| Formula | Symmetry | System | experiment | Functional | Remark | Result |
|---|---|---|---|---|---|---|
| Cu<sub>2</sub>HgGeSSe<sub>3</sub> | Cm, monoclinic | (010) surface plane, 16.1 Å thick film | - | HSE06 hybrid DFT | doubtful: it includes the strain energy of another functional's geometry | surface energy γ 0.39 J/m² |
| LaNiAu<sub>2</sub> | Cmcm, orthorhombic | (001) surface plane, 7.5 Å thick film | - | r2SCAN meta-GGA | - | calculated E<sub>gap</sub> 0.00 eV |
| WCo<sub>5</sub>Pt<sub>6</sub> | Cmmm, orthorhombic | - | - | DFT (PBEsol) | - | calculated E<sub>gap</sub> 0.00 eV |
| Li<sub>2</sub>PtO<sub>3</sub> | C2/m, monoclinic | - | band gap = 2.3 eV (UV-visible reflectance) | HSE06 hybrid DFT | - | calculated min. direct gap 3.811 eV |
| ScZn2 | P6/mmm | (11-20) surface, 4.3 Å film | - | r2SCAN+rVV10 | - | surface energy γ 1.69 J/m² |
| CaAu3Sn3 | P21/m | (010) surface, 9.4 Å film | - | DFT-LDA | doubtful: it includes the strain energy of another functional's geometry | surface energy γ 0.86 J/m² |
| InSnSb | P3m1, trigonal | (11-20) surface plane, 8.6 Å thick film | - | HISS+SOC | doubtful: it includes the strain energy of another functional's geometry | surface energy γ 0.38 J/m² |
| MgCd<sub>2</sub>Cl<sub>6</sub> | C2/m, monoclinic | 2D form, 2-layer slab | - | r2SCAN+D3(BJ) | - | ionisation energy 8.30 eV |
| ZrV<sub>4</sub>W | F-43m, cubic | - | - | DFT (PBEsol) | - | D(E) averaged from about 0.4 eV below to about 0.4 eV above E<sub>F</sub> 1.258 states/eV per atom |
| SrLaCuSe<sub>3</sub> | P2<sub>1</sub>/m, monoclinic | (010) surface plane, 10.3 Å thick film | - | HISS+SOC | - | calculated min. direct gap 2.330 eV |
| Pt5Cu | P4/mmm | (110) surface, 7.8 Å film | - | DFT (PBEsol) | - | workfunction 5.64 eV |
| KZnP | P6<sub>3</sub>/mmc, hexagonal | (11-20) surface plane, 6.1 Å thick film | - | DFT (PBEsol) | - | electron affinity (EA) 2.91 eV |